Computed values

Compound, Space group, Case, Theory, Remark, Result, expt.
Hf3RuZn2, P4/mmm, -, GGA-PBEsol, -, ρ0λ within the basal plane 40.45 10⁻¹⁶ Ω m²; ρ × λ parallel to the c axis 30.31 10⁻¹⁶ Ω m²; Poisson's ratio (Voigt–Reuss–Hill average) 0.310; longitudinal sound speed in the polycrystalline material 4.350 km s⁻¹; aggregate shear-wave velocity VS 2.283 km s⁻¹; Debye temperature from elastic constants 295.5 K, -
AlGaSSe2, Cc, -, PBEsol+D3(BJ), -, reciprocal of the direction-averaged inverse hole effective mass 0.483 m_0, -
CsPSSe2, Immm, -, HSE06, -, wavenumber of the lowest-lying optical phonon at the Brillouin zone centre (negative if imaginary) 28.97 1/cm, -
La2W4SiGe3C2, I4mm, -0.8% [110] uniaxial strain, PET-MAD-S 1.6 (machine-learned potential), -, wavenumber of the lowest-lying optical phonon at the Brillouin zone centre (negative if imaginary) 90.37 1/cm, -
ordered Ba2Se0.5S2.5, Cm, -, DD-r2SCANH, -, calculated energy gap 3.16 eV, -
Sr3PdAs4, Immm, -, LDA, -, volume per atom 25.9 Å3/atom, -
VCo3Ga2, P4/mmm, -, HSE06, -, formation enthalpy 0.03 eV per atom, -
FrLi3S2, P-3m1, biaxially strained by +2% in the (10-10) plane, LDA, -, calculated minimum direct energy gap 2.490 eV, -
Ag2GeTe2S, Cmc2_1, -, MACE-MPA-0 (machine-learned potential), -, formation enthalpy -0.13 eV per atom, -
Cu2HgSiSeS2Te, Cm, -1.5% [100] uniaxial strain, TPSSh, -, calculated minimum direct energy gap 1.013 eV, -
ordered Mg0.6Zn0.2Cd0.2, Imm2, at p = 2 GPa, GGA-PBEsol, -, density of states N(E) averaged over approximately EF ± 0.2 eV 0.296 states/eV per atom, -
In3Al2P4Sb, R3m, -, PET-MAD-S 1.6 (machine-learned potential), -, wavenumber of the lowest-lying optical phonon at the Brillouin zone centre (negative if imaginary) 38.41 1/cm; orientation-averaged phonon thermal conductivity at room temperature 27.16 W/m-K; in-plane (⊥ c) lattice thermal conductivity at room temperature 30.83 W/m-K; c-axis component of the lattice thermal conductivity tensor at room temperature 19.83 W/m-K; orientation-averaged phonon thermal conductivity at room temperature for isotopically pure material 27.39 W/m-K, -
Hf2Ag, I4/mmm, -, HSE06, -, formation enthalpy -0.11 eV per atom, -
Mg3Hf2TiIr3Ga3, Imm2, biaxially strained by +3.6% in the (001) plane, r²SCAN, -, εs 36.8, -
ZnO, F-43m, -1.6% uniaxial strain along [110], HSE06, -, volume per atom 11.9 Å3/atom, "unstrained ZnO (P63mc): volume 11.90 Å³/atom (293 K, diffraction)"
TiVInC, P-3m1, -, PBEsol+DMFT, -, maximum dynamically screened moment of a d shell in the paramagnetic state 0.224 Bohr magnetons; largest instantaneous d-shell moment m_inst 1.829 Bohr magnetons; quasiparticle mass enhancement 1/Z 1.237, -
ordered Cs0.2Na0.8H, C2/m, -, GGA-PBEsol, -, formation enthalpy -0.16 eV per atom, -
Al2B3As3Sb2, Imm2, -, r2SCAN+D4, doubtful: it includes the strain energy of another functional's geometry, formation enthalpy 0.11 eV per atom, -
ZnCdHg3STe4, Cm, -, SG4, -, calculated energy gap 0.00 eV, -
Sc4Bi2AsTe, Cmmm, -, r2SCAN+SOC, -, formation enthalpy -1.15 eV per atom, -
GaAlInB2N5, Cm, -2.4% biaxial strain in the (001) plane, QSGW, -, calculated energy gap 3.87 eV, -
β-hafnium molybdate, -, biaxially strained by +2% in the (001) plane, r²SCAN, -, total energy per atom referenced to zero strain 6.148 meV per atom; average in-plane stress (tensile positive) 3.647 GPa, -
CdSc2ZrO, P4/mmm, at the lattice parameters of MgSc2ZrO, WC, -, density of states N(E) averaged over approximately EF ± 0.2 eV 0.578 states/eV per atom, -
MgSiSe3, R-3, -, rMS-RPBEl, -, volume per atom 21.6 Å3/atom, -